{"compound": "half-Heusler TiRhBi", "method": "HLE17", "electron effective mass [electron masses]": 0.66}
{"compound": "MgScTiCSn", "space_group": "Pmmm", "system": "+0.75% uniaxial strain along [010]", "method": "MACE-MPA-0 (machine-learned potential)", "lowest optical phonon at the zone centre (negative if imaginary) [cm⁻¹]": 100.7}
{"compound": "MgAgGaTe3 (magnesium silver gallium telluride)", "space_group": "Cm", "method": "HSE", "remark": "without LO-TO splitting", "highest zone-center phonon [cm⁻¹]": 262}
{"compound": "hexagonal CdS", "method": "WC", "computed band gap [eV]": 1.00, "measured": "band gap 2.42 eV (wurtzite, at Γ)"}
{"compound": "NiSe6Br2", "space_group": "P-1", "system": "on the lattice of PdSe6Br2", "method": "r²SCAN+rVV10", "mean distance to the nearest neighbour [Å]": 2.318, "mean distance from the Ni site to its 4 nearest neighbours [Å]": 2.314}
{"compound": "Sr3CoO6 (strontium cobalt oxide)", "space_group": "C2/m", "system": "on the lattice of Ba3CoO6", "method": "r²SCAN", "lowest optical phonon at the zone centre (negative if imaginary) [cm⁻¹]": -179.1}
{"compound": "HgZn4Te5 (mercury zinc telluride)", "space_group": "I-4m2", "system": "at 2 GPa", "method": "r²SCAN", "lowest optical phonon at the zone centre (negative if imaginary) [cm⁻¹]": 21.20}
{"compound": "HfTi2GaB (hafnium titanium gallium boride)", "space_group": "P4/mmm", "method": "r²SCAN+SOC", "volume [Å³ per atom]": 16.3}
{"compound": "Al3Ni2", "space_group": "Immm", "method": "BEEF-vdW", "volume [Å³ per atom]": 13.5}
{"compound": "Cr-Au-Pd compound CrAu2Pd", "space_group": "P4/mmm", "method": "r²SCAN", "formation energy [eV per atom]": -0.16}
{"compound": "Hf2ZrTaSi2 (hafnium zirconium tantalum silicide)", "space_group": "Fmm2", "method": "HSE", "computed band gap [eV]": 0.00}
{"compound": "AuMnSb (gold manganese antimonide)", "space_group": "P4/nmm", "method": "HSE", "remark": "not the ground state; doubtful", "volume [Å³ per atom]": 23.5, "measured": "AuMnSb (F-43m): volume 21.58 Å³/atom (diffraction)"}
{"compound": "HfNi2Si2", "space_group": "I4/mmm", "system": "on the lattice of TiNi2Si2", "method": "PET-OMat-S (machine-learned potential)", "remark": "without LO-TO splitting", "highest zone-center phonon [cm⁻¹]": 529}
{"compound": "Si2CN4", "space_group": "Aea2", "system": "+2.25% shear strain between [001] and [100]", "method": "r²SCAN", "mean distance to the nearest neighbour [Å]": 1.490, "shortest distance from N to its first shell of neighbours [Å]": 1.202, "longest distance from N to its first shell of neighbours [Å]": 1.734}
{"compound": "Mg2CdZnSe4 (magnesium cadmium zinc selenide)", "space_group": "R3m", "method": "r²SCAN+D4", "mean electronic relative permittivity": 5.249, "long-wavelength refractive index (mean over directions)": 2.291}
{"compound": "NaAgF2 (sodium silver fluoride)", "space_group": "P63/mmc", "method": "HSE", "volume [Å³ per atom]": 13.8}